Calculated properties

Crystal	Symmetry	Case	Theory	Atomic volume [Å^3/atom]	experiment
TaMoCo4	P-3m1, #164	-	PET-OMat-S (machine-learned potential)	12.3	-
MgSn5O6	P4mm, #99	-	PET-MAD-S 1.6+D3(BJ) (machine-learned potential)	17.7	-
Ge2Si2C	Imm2	at 12 GPa	r2SCAN meta-GGA	15.5	-
C10H8Br2Cl2N2Pt	P-1, #2	-	HSE06+D3(BJ)	12.9	volume = 13.07 Å³/atom (150 K, diffraction)
Sb3N5	C2/c	-	HSE06 hybrid DFT	17.2	-
Zr3Au2	I4/mmm	-	r²SCAN+SOC	20.6	-
27H-SiC	P3m1, #156	ε_[11-20] = +0.5%, uniaxial	r2SCAN meta-GGA	10.4	unstrained SiC (R3m): volume = 10.33 Å³/atom (diffraction)
Fe6InSb	P4/mmm, #123	-	PET-OMat-S (machine-learned potential)	13.7	-
Ta5Mn	Cmmm, #65	(001) plane strained biaxially by -4.5%	DFT (PBEsol)	15.8	-
Ir3PtMn	R3m, #160	P = 2.5 GPa	DFT (PBEsol)	13.6	-
K2NaLaF6	I4/m, #87	-	DFT (PBEsol)	17.7	-
Ta5Nb2	I4/mmm, #139	(001) plane strained biaxially by -1.5%	r2SCAN meta-GGA	17.8	-
Nb2V2Pt	Pm, #6	Pm site ordering, fraction of unlike pairs = 55%	PET-MAD-S 1.6 (machine-learned potential)	15.6	-
Cd4SnSiO8	P2/m, #10	-	optB88-vdW	12.3	-
cubic BaFeO3	-	-	TM	12.0	BaFeO3 (R3m): volume = 13.08 Å³/atom (293 K, diffraction)
C14H16N2S6	P-1, #2	P = 4 GPa	HSE06+D3(BJ)	9.3	-